First-principles data

Within PET-OMat-S+D3(BJ) (machine-learned potential), Al3Ga2InP6 in No. 6 is found to have a Hill-averaged shear modulus GH of 44.51 GPa and a polycrystalline Young's modulus (Hill) of 112.9 GPa. Within PET-OMAD-S (machine-learned potential), Al6AsP5 in No. 8 is found to have a Hill-averaged shear modulus GH of 41.49 GPa, a polycrystalline Young's modulus (Hill) of 106.1 GPa, a Voigt-Reuss-Hill Poisson ratio ν_VRH of 0.279, a HV (empirical estimate) of 6.266 GPa, a speed of sound (longitudinal, polycrystalline) of 7.212 km s⁻¹ and a polycrystalline transverse sound velocity of 3.995 km s⁻¹. F2In2Mg3O5 in No. 139 was studied in SevenNet-l3i5 (machine-learned potential), where its Hill-averaged shear modulus GH equals 24.29 GPa, its polycrystalline Young's modulus (Hill) equals 68.35 GPa, its elastic stiffness constant C11 equals 178.4 GPa, its elastic stiffness constant C12 equals 129.8 GPa, its elastic stiffness constant C13 equals 81.80 GPa and its elastic stiffness constant C33 equals 165.7 GPa. Within MACE-MPA-0 (machine-learned potential), ordered Mg0.5Zn0.5O in No. 160 is found to have a Hill-averaged shear modulus GH of 45.44 GPa, a polycrystalline Young's modulus (Hill) of 121.2 GPa, an elastic stiffness constant C11 of 205.4 GPa, an elastic stiffness constant C12 of 92.37 GPa, an elastic stiffness constant C13 of 73.93 GPa and an elastic stiffness constant C33 of 202.7 GPa. Within PET-OMat-S (machine-learned potential), GaMn3 in No. 223 is found to have a Hill-averaged shear modulus GH of 103.7 GPa, a polycrystalline Young's modulus (Hill) of 260.2 GPa, an elastic stiffness constant C11 of 341.9 GPa, an elastic stiffness constant C12 of 94.08 GPa, an elastic stiffness constant C44 of 92.04 GPa and a Voigt-Reuss-Hill Poisson ratio ν_VRH of 0.255. Within LDA, Cd3HgSe2Te2 in No. 25 (remark: doubtful) is found to have a Hill-averaged shear modulus GH of 13.86 GPa, a polycrystalline Young's modulus (Hill) of 38.10 GPa, a Voigt-Reuss-Hill Poisson ratio ν_VRH of 0.374, a speed of sound (longitudinal, polycrystalline) of 3.256 km s⁻¹, a polycrystalline transverse sound velocity of 1.459 km s⁻¹ and a Debye characteristic temperature from elastic data of 157.1 K. Within PET-OMat-S (machine-learned potential), LaRh5 in P6/mmm is found to have a Hill-averaged shear modulus GH of 59.47 GPa, a polycrystalline Young's modulus (Hill) of 158.8 GPa, an elastic stiffness constant C11 of 222.6 GPa, an elastic stiffness constant C12 of 122.2 GPa, an elastic stiffness constant C13 of 114.6 GPa and an elastic stiffness constant C33 of 306.7 GPa. beta-Ti was studied in EAM (force field) (remark: doubtful: the cell is unstable against strain in DFT), where its Hill-averaged shear modulus GH equals 30.45 GPa and its polycrystalline Young's modulus (Hill) equals 83.81 GPa. As measured, it has a shear modulus of 15.3 GPa (β (bcc), 1273 K, average computed from measured single-crystal constants). As measured, Ti (hcp) has a Young's modulus of 116 GPa (average). Within PET-OMat-S (machine-learned potential), Pb3SnS2Te2 in P4/mmm is found to have a Hill-averaged shear modulus GH of 22.14 GPa, a polycrystalline Young's modulus (Hill) of 57.45 GPa, an elastic stiffness constant C11 of 75.71 GPa, an elastic stiffness constant C12 of 50.03 GPa, an elastic stiffness constant C13 of 15.79 GPa and an elastic stiffness constant C33 of 110.7 GPa. zinc-blende SZn in No. 216 was studied in PBE, where its Hill-averaged shear modulus GH equals 23.13 GPa, its polycrystalline Young's modulus (Hill) equals 61.27 GPa, its elastic stiffness constant C44 equals 32.39 GPa, its polycrystalline transverse sound velocity equals 2.422 km s⁻¹ and its Debye characteristic temperature from elastic data equals 295.1 K. Experiment gives it a shear modulus of 33 GPa (cubic, polycrystal, 293 K), a Young's modulus of 75 GPa (zincblende), a C44 of 46.1 GPa (cubic, 293 K), a transverse speed of sound of 2.78 km/s (from the shear modulus and density) and a Debye temperature of 310 K (sphalerite). Within PBE, zinc-blende GaP in F-43m is found to have a Hill-averaged shear modulus GH of 51.30 GPa, a polycrystalline Young's modulus (Hill) of 125.7 GPa, an elastic stiffness constant C11 of 124.8 GPa, an elastic stiffness constant C12 of 52.06 GPa and an elastic stiffness constant C44 of 64.57 GPa. Measurements on it find a shear modulus of 56 GPa (polycrystal, 298 K), a Young's modulus of 142 GPa, a C11 of 141.2 GPa (zincblende, single crystal, 300 K, n-type, 1-8e16 cm-3), a C12 of 62.03 GPa and a C44 of 70 GPa. Within SevenNet-0 (machine-learned potential), Fe2Ta in No. 227 is found to have a Hill-averaged shear modulus GH of 48.04 GPa, a polycrystalline Young's modulus (Hill) of 130.9 GPa, an elastic stiffness constant C11 of 219.2 GPa, an elastic stiffness constant C12 of 127.7 GPa, an elastic stiffness constant C44 of 49.63 GPa and a Voigt-Reuss-Hill Poisson ratio ν_VRH of 0.362. When Fe2Ta (P63/mmc) is measured, the Young's modulus is 282 GPa (nanoindentation). Within PET-OMat-S (machine-learned potential), MoO9Se2 in No. 164 is found to have a Hill-averaged shear modulus GH of 118.5 GPa, a polycrystalline Young's modulus (Hill) of 270.3 GPa, an elastic stiffness constant C11 of 282.9 GPa, an elastic stiffness constant C12 of 30.90 GPa, an elastic stiffness constant C13 of 68.94 GPa and an elastic stiffness constant C33 of 223.5 GPa. Within PET-OMat-S (machine-learned potential), Cd3Mg3SeTe5 in No. 8 is found to have a Hill-averaged shear modulus GH of 13.45 GPa and a polycrystalline Young's modulus (Hill) of 35.87 GPa. CoIrNi2Si4 in No. 6 was studied in PET-OMat-S (machine-learned potential), where its Hill-averaged shear modulus GH equals 70.75 GPa, its polycrystalline Young's modulus (Hill) equals 187.3 GPa, its Voigt-Reuss-Hill Poisson ratio ν_VRH equals 0.324, its speed of sound (longitudinal, polycrystalline) equals 5.871 km s⁻¹, its polycrystalline transverse sound velocity equals 2.998 km s⁻¹ and its Debye characteristic temperature from elastic data equals 428.8 K. Within PBE, Ba2O7Ta2 in No. 227 is found to have a Hill-averaged shear modulus GH of 88.03 GPa, a polycrystalline Young's modulus (Hill) of 221.5 GPa, an elastic stiffness constant C11 of 242.4 GPa, an elastic stiffness constant C12 of 107.9 GPa, an elastic stiffness constant C44 of 105.4 GPa and a Voigt-Reuss-Hill Poisson ratio ν_VRH of 0.258. InSbSe2Te in No. 160 was studied in LDA, where its Hill-averaged shear modulus GH equals 15.58 GPa, its polycrystalline Young's modulus (Hill) equals 41.70 GPa, its elastic stiffness constant C11 equals 87.91 GPa, its elastic stiffness constant C12 equals 39.54 GPa and its elastic stiffness constant C13 equals 29.51 GPa. Within EAM (force field), Al6TiW in No. 123 (remark: doubtful: it relaxed to a cell whose proportions differ from the given one's by over 8%) is found to have a Hill-averaged shear modulus GH of 25.17 GPa, a polycrystalline Young's modulus (Hill) of 68.55 GPa, an elastic stiffness constant C11 of 107.6 GPa, an elastic stiffness constant C12 of 75.20 GPa, an elastic stiffness constant C13 of 69.62 GPa and an elastic stiffness constant C33 of 100.1 GPa. Within SevenNet-l3i5 (machine-learned potential), Ti2Nb3VN6 in P3m1 is found to have a Hill-averaged shear modulus GH of 80.23 GPa, a polycrystalline Young's modulus (Hill) of 218.7 GPa, an elastic stiffness constant C11 of 355.6 GPa, an elastic stiffness constant C12 of 198.7 GPa, an elastic stiffness constant C13 of 232.6 GPa and an elastic stiffness constant C33 of 362.6 GPa. β-LiAl in Fd-3m was studied in PET-MAD-S 1.6 (machine-learned potential), where its Hill-averaged shear modulus GH equals 38.13 GPa, its polycrystalline Young's modulus (Hill) equals 89.58 GPa, its elastic stiffness constant C11 equals 72.61 GPa, its elastic stiffness constant C12 equals 32.55 GPa, its elastic stiffness constant C44 equals 58.57 GPa and its Voigt-Reuss-Hill Poisson ratio ν_VRH equals 0.175. Within PET-OMat-S (machine-learned potential), AgSScSe in No. 9 is found to have a Hill-averaged shear modulus GH of 8.54 GPa, a polycrystalline Young's modulus (Hill) of 24.25 GPa, a Voigt-Reuss-Hill Poisson ratio ν_VRH of 0.420, a speed of sound (longitudinal, polycrystalline) of 3.858 km s⁻¹, a polycrystalline transverse sound velocity of 1.431 km s⁻¹ and a Debye characteristic temperature from elastic data of 162.7 K. rock-salt LaP in Fm-3m was studied in PBE, where its Hill-averaged shear modulus GH equals 44.74 GPa, its polycrystalline Young's modulus (Hill) equals 111.4 GPa, its elastic stiffness constant C11 equals 162.9 GPa, its elastic stiffness constant C12 equals 27.50 GPa and its elastic stiffness constant C44 equals 33.70 GPa. Within SevenNet-l3i5 (machine-learned potential), BiNa2O12Pb6Sb in No. 148 is found to have a Hill-averaged shear modulus GH of 21.57 GPa, a polycrystalline Young's modulus (Hill) of 58.41 GPa, an elastic stiffness constant C11 of 88.10 GPa, an elastic stiffness constant C12 of 58.05 GPa, an elastic stiffness constant C13 of 41.61 GPa and an elastic stiffness constant C33 of 147.7 GPa. NaSbTe2 in No. 123 was studied in PBEsol, where its Hill-averaged shear modulus GH equals 16.13 GPa, its polycrystalline Young's modulus (Hill) equals 43.08 GPa, its ΔE (vs. P3m1 phase) equals -65.92 meV per atom and its Voigt-Reuss-Hill Poisson ratio ν_VRH equals 0.335. ZB AsGa was studied in PET-OMat-S (machine-learned potential), where its Hill-averaged shear modulus GH equals 38.15 GPa, its polycrystalline Young's modulus (Hill) equals 94.18 GPa, its elastic stiffness constant C11 equals 95.06 GPa, its elastic stiffness constant C12 equals 41.02 GPa, its elastic stiffness constant C44 equals 48.09 GPa and its Voigt-Reuss-Hill Poisson ratio ν_VRH equals 0.234. In experiments on it, the shear modulus is 46.6 GPa, the Young's modulus is 120 GPa (zincblende), the C11 is 118.1 GPa, the C12 is 53.84 GPa (single crystal, 298 K), the C44 is 60.4 GPa and the Poisson's ratio is 0.244 (isotropic average of measured elastic constants). C2IrY in No. 38 was studied in PET-OMat-S (machine-learned potential), where its Hill-averaged shear modulus GH equals 74.27 GPa, its polycrystalline Young's modulus (Hill) equals 194.5 GPa, its Voigt-Reuss-Hill Poisson ratio ν_VRH equals 0.309, its speed of sound (longitudinal, polycrystalline) equals 5.376 km s⁻¹, its polycrystalline transverse sound velocity equals 2.825 km s⁻¹ and its Debye characteristic temperature from elastic data equals 393.9 K. Ba-I was studied in PET-MAD-S 1.6 (machine-learned potential), where its Hill-averaged shear modulus GH equals 6.54 GPa, its polycrystalline Young's modulus (Hill) equals 15.69 GPa, its elastic stiffness constant C11 equals 14.11 GPa, its elastic stiffness constant C12 equals 6.02 GPa, its elastic stiffness constant C44 equals 9.02 GPa and its Voigt-Reuss-Hill Poisson ratio ν_VRH equals 0.200. Experiment gives it a shear modulus of 4.9 GPa (bcc), a Young's modulus of 12.4 GPa (BCC, 298 K), a C11 of 12.6 GPa (single crystal), a C12 of 8 GPa (single crystal), a C44 of 9.5 GPa (300 K, inelastic neutron scattering) and a Poisson's ratio of 0.28 (A2, 298 K). Within PBEsol, antifluorite Mg2Sn is found to have a Hill-averaged shear modulus GH of 28.08 GPa, a polycrystalline Young's modulus (Hill) of 69.53 GPa, an elastic stiffness constant C11 of 76.41 GPa, an elastic stiffness constant C12 of 28.10 GPa, an elastic stiffness constant C44 of 31.06 GPa and a Voigt-Reuss-Hill Poisson ratio ν_VRH of 0.238. Experimentally, Mg2Sn (Fm-3m) has a shear modulus of 34.2 GPa (Voigt average from measured stiffnesses), a C11 of 82.4 GPa (300 K), a C12 of 20.8 GPa (300 K) and a C44 of 36.6 GPa (300 K). Within PET-OMat-S (machine-learned potential), Co2Fe2Pt3 in No. 107 is found to have a Hill-averaged shear modulus GH of 75.16 GPa, a polycrystalline Young's modulus (Hill) of 199.5 GPa, an elastic stiffness constant C11 of 305.7 GPa, an elastic stiffness constant C12 of 99.41 GPa, an elastic stiffness constant C13 of 166.4 GPa and an elastic stiffness constant C33 of 258.4 GPa. Ca6N2PSb in No. 123 was studied in PET-OMat-S (machine-learned potential), where its Hill-averaged shear modulus GH equals 51.11 GPa, its polycrystalline Young's modulus (Hill) equals 118.6 GPa, its elastic stiffness constant C11 equals 131.3 GPa, its elastic stiffness constant C12 equals 22.65 GPa, its elastic stiffness constant C13 equals 21.08 GPa and its elastic stiffness constant C33 equals 131.6 GPa. Br6CdSn in No. 146 was studied in PBE+D3(BJ), where its Hill-averaged shear modulus GH equals 6.97 GPa, its polycrystalline Young's modulus (Hill) equals 17.77 GPa, its elastic stiffness constant C11 equals 30.82 GPa, its elastic stiffness constant C12 equals 13.01 GPa and its elastic stiffness constant C13 equals 4.58 GPa. CGe3 in No. 156 was studied in GFN1-xTB (tight binding), where its Hill-averaged shear modulus GH equals 36.38 GPa, its polycrystalline Young's modulus (Hill) equals 96.75 GPa, its elastic stiffness constant C11 equals 136.0 GPa, its elastic stiffness constant C12 equals 76.87 GPa, its elastic stiffness constant C13 equals 58.61 GPa and its elastic stiffness constant C33 equals 195.9 GPa.